DFT results

ordered AlP0.5As0.5 (P-4m2), uniaxial strain ε = +2.4% along [001] by r2SCAN meta-GGA → average strain perpendicular to the loading direction -0.748 %
magnesium gallium selenide (I-42m) by DFT (PBEsol) → VRH shear modulus G 18.45 GPa, modulus of elasticity (Hill average) 47.79 GPa, single-crystal elastic constant C11 61.07 GPa, single-crystal elastic constant C12 46.54 GPa, single-crystal elastic constant C13 25.21 GPa
I2MoO2 (C2/c), under 4 GPa pressure by vdW-DF-cx → near-Fermi-level density of states (DOS, window half-width ≈ 0.2 eV) 0.215 states/eV per atom
burnt lime (Cmcm) by r2SCAN meta-GGA (remark: without LO-TO splitting) → highest Γ-point phonon frequency 495 1/cm; vs observed: CaO (Fm-3m): highest zone-centre phonon = 311 cm⁻¹